Computed values

CuInC2O6 (R-3) (at 3 GPa) was studied in PBEsol, where its unit cell dimension a equals 4.765 Å, its c lattice constant equals 15.29 Å, its crystal density equals 4.944 g/cc, its nearest-neighbor distance averaged over all atoms equals 1.470 Å, its smallest first-neighbour distance of carbon equals 1.296 Å and its longest C bond length in the first coordination shell equals 1.296 Å.
Within PBE, Mo2SbS2 (P21/m) (-3% uniaxial strain along [001]) is found to have a unit cell dimension a of 6.631 Å, a unit-cell edge length b of 3.221 Å, a c lattice constant of 9.238 Å, a crystal density of 6.594 g/cc, a nearest-neighbor distance averaged over all atoms of 2.465 Å and a smallest first-neighbour distance of molybdenum of 2.362 Å. Experiment gives Mo2SbS2 (P21/m) a = 6.509, b = 3.182, c = 9.355 Å (powder X-ray diffraction, on the paper's own axes).
Within PBEsol, monoclinic Ga4Al2Sb2PN3 (#6) (uniaxial strain ∥ [001]: +2.4%) is found to have a unit cell dimension a of 6.931 Å, a unit-cell edge length b of 3.324 Å, a c lattice constant of 9.592 Å, a crystal density of 4.890 g/cc, a nearest-neighbor distance averaged over all atoms of 2.091 Å and a smallest first-neighbour distance of antimony of 2.554 Å.
Within PBEsol, monoclinic Hf3VAlSi3 (#6) (uniaxial strain ∥ [010]: +1.2%) is found to have a unit cell dimension a of 5.192 Å, a unit-cell edge length b of 3.765 Å, a c lattice constant of 6.679 Å, a crystal density of 8.877 g/cc, a nearest-neighbor distance averaged over all atoms of 2.545 Å and a smallest first-neighbour distance of vanadium of 2.551 Å.
Within r2SCAN, InS (I4/mcm) (at 2 GPa) is found to have a unit cell dimension a of 7.686 Å, a c lattice constant of 6.541 Å, a crystal density of 5.050 g/cc, a nearest-neighbor distance averaged over all atoms of 2.681 Å and a mean radius of the first coordination shell around the indium site of 3.053 Å. As measured, InS (Pnnm) at ambient pressure has a density of 5.18 g/cm³.
calcite-type magnesium carbonate ((11-20) in-plane biaxial strain of -1.5%) was studied in PBE, where its unit cell dimension a equals 4.642 Å, its c lattice constant equals 14.95 Å, its crystal density equals 2.978 g/cc, its nearest-neighbor distance averaged over all atoms equals 1.454 Å, its smallest first-neighbour distance of magnesium equals 2.089 Å and its longest Mg bond length in the first coordination shell equals 2.125 Å. Experimentally, unstrained MgCO3 (hexagonal, R-3c) has a density of 2.96 g/cm³ (293 K). Experimentally, unstrained MgCO3 (magnesite, R-3c) has a = 4.633, c = 15.016 Å.
monoclinic GeSi2N4 (#11) ((100) in-plane biaxial strain of -0.5%) was studied in PBE, where its unit cell dimension a equals 7.801 Å, its unit-cell edge length b equals 2.968 Å, its c lattice constant equals 7.780 Å, its crystal density equals 3.913 g/cc, its nearest-neighbor distance averaged over all atoms equals 1.754 Å and its smallest first-neighbour distance of nitrogen equals 1.737 Å.
tetragonal ordered LiTa0.5Nb0.5O3 (#107) ((001) in-plane biaxial strain of +0.75%) was studied in PBEsol, where its unit cell dimension a equals 5.562 Å, its c lattice constant equals 8.019 Å, its crystal density equals 5.137 g/cc, its nearest-neighbor distance averaged over all atoms equals 1.935 Å, its smallest first-neighbour distance of lithium equals 2.091 Å and its longest Li bond length in the first coordination shell equals 2.091 Å.
monoclinic EuMnSi2O6 (#15) was studied in PBE+U, where its unit cell dimension a equals 10.14 Å, its unit-cell edge length b equals 9.525 Å, its c lattice constant equals 5.359 Å and its cell angle beta (conventional cell) equals 104.0 °.
orthorhombic TiVSi4 (#22) ((100) in-plane biaxial strain of -2.4%) was studied in PBE, where its unit cell dimension a equals 4.733 Å, its unit-cell edge length b equals 7.931 Å, its c lattice constant equals 8.258 Å, its crystal density equals 4.524 g/cc, its nearest-neighbor distance averaged over all atoms equals 2.463 Å and its smallest first-neighbour distance of titanium equals 2.474 Å.
Within PBE, orthorhombic ordered Mg0.5Cd0.5Se0.25Te0.75 (#38) (uniaxial strain ∥ [001]: -1%) is found to have a unit cell dimension a of 4.585 Å, a unit-cell edge length b of 9.180 Å, a c lattice constant of 12.72 Å, a crystal density of 4.560 g/cc, a nearest-neighbor distance averaged over all atoms of 2.737 Å and a smallest first-neighbour distance of cadmium of 2.726 Å.
Within PBEsol, cubic PtIn2 (#225) is found to have a unit cell dimension a of 6.373 Å, a crystal density of 10.90 g/cc, a nearest-neighbor distance averaged over all atoms of 2.760 Å, a smallest first-neighbour distance of platinum of 2.760 Å and a longest Pt bond length in the first coordination shell of 2.760 Å. In the lab, it shows a = 6.36 Å (CaF2 type) and a density of 10.94 g/cm³ (damiaoite, given as specific gravity).
Within PBEsol, Na3In (I4/mmm) (at 6 GPa) is found to have a unit cell dimension a of 4.476 Å, a c lattice constant of 9.019 Å, a crystal density of 3.378 g/cc and a nearest-neighbor distance averaged over all atoms of 3.165 Å.
Within PBE, monoclinic Zr3Ti3MoN7 (#8) is found to have a unit cell dimension a of 9.864 Å, a unit-cell edge length b of 4.436 Å, a c lattice constant of 7.006 Å, a crystal density of 6.695 g/cc, a nearest-neighbor distance averaged over all atoms of 2.154 Å and a cell angle beta (conventional cell) of 98.42 °.
orthorhombic CeNi4Si (#65) ((001) in-plane biaxial strain of +0.75%) was studied in PBE, where its unit cell dimension a equals 5.118 Å, its unit-cell edge length b equals 8.217 Å, its c lattice constant equals 4.001 Å, its crystal density equals 7.954 g/cc, its nearest-neighbor distance averaged over all atoms equals 2.469 Å and its smallest first-neighbour distance of cerium equals 2.793 Å.
Within PBE, monoclinic PdCrO2 (#12) (uniaxial strain ∥ [010]: -1.5%) is found to have a unit cell dimension a of 5.023 Å, a unit-cell edge length b of 2.932 Å, a c lattice constant of 6.341 Å, a crystal density of 7.007 g/cc, a nearest-neighbor distance averaged over all atoms of 1.987 Å and a smallest first-neighbour distance of chromium of 1.974 Å.
monoclinic ZnSn2GeO4 (#8) (pressurized to 2 GPa) was studied in rev-vdW-DF2, where its unit cell dimension a equals 4.918 Å, its unit-cell edge length b equals 4.482 Å, its c lattice constant equals 10.79 Å, its crystal density equals 6.246 g/cc and its nearest-neighbor distance averaged over all atoms equals 2.021 Å.
tetragonal ordered CsBr0.5I0.5 (#123) ((001) in-plane biaxial strain of -0.5%) was studied in PBE, where its unit cell dimension a equals 4.500 Å, its c lattice constant equals 9.082 Å, its crystal density equals 4.267 g/cc, its nearest-neighbor distance averaged over all atoms equals 3.878 Å, its smallest first-neighbour distance of bromine equals 3.846 Å and its longest Br bond length in the first coordination shell equals 3.846 Å.
trigonal MgAl2CGe (#156) was studied in r2SCAN, where its unit cell dimension a equals 3.748 Å, its c lattice constant equals 6.295 Å, its crystal density equals 3.533 g/cc, its nearest-neighbor distance averaged over all atoms equals 2.276 Å, its smallest first-neighbour distance of magnesium equals 2.687 Å and its longest Mg bond length in the first coordination shell equals 2.937 Å.
Within PBE, orthorhombic tridymite (silicon(IV) oxide) (#20) ((100) in-plane biaxial strain of +3%) is found to have a unit cell dimension a of 5.143 Å, a unit-cell edge length b of 9.191 Å, a c lattice constant of 8.637 Å, a crystal density of 1.955 g/cc, a nearest-neighbor distance averaged over all atoms of 1.623 Å and a smallest first-neighbour distance of silicon of 1.622 Å. As measured, SiO2 (C2221) has a = 5.034, b = 8.755, c = 8.212 Å (diffraction, on the paper's own axes). As measured, unstrained SiO2 (α-tridymite, C2221) has a density of 2.26 g/cm³ (natural mineral).
Within PBE+U, Ba3Sr2Mn5O15 (P-3m1) is found to have a unit cell dimension a of 5.610 Å and a c lattice constant of 11.60 Å.
Within PBE, tetragonal Ba2TiSnO6 (#123) is found to have a unit cell dimension a of 4.119 Å, a c lattice constant of 8.197 Å, a crystal density of 6.414 g/cc, a nearest-neighbor distance averaged over all atoms of 2.192 Å, a smallest first-neighbour distance of titanium of 1.969 Å and a longest Ti bond length in the first coordination shell of 2.060 Å.
cubic PbAsO3 (#225) (pressurized to 4 GPa) was studied in PBEsol, where its unit cell dimension a equals 7.849 Å, its crystal density equals 9.069 g/cc, its nearest-neighbor distance averaged over all atoms equals 2.066 Å, its smallest first-neighbour distance of lead equals 2.777 Å, its longest Pb bond length in the first coordination shell equals 2.777 Å and its volume change equals -2.297 %.
RhCuAl4 (Cmmm) (at 5 GPa) was studied in r2SCAN, where its unit cell dimension a equals 5.410 Å, its unit-cell edge length b equals 8.352 Å, its c lattice constant equals 4.182 Å, its crystal density equals 4.822 g/cc, its nearest-neighbor distance averaged over all atoms equals 2.486 Å and its smallest first-neighbour distance of aluminum equals 2.485 Å.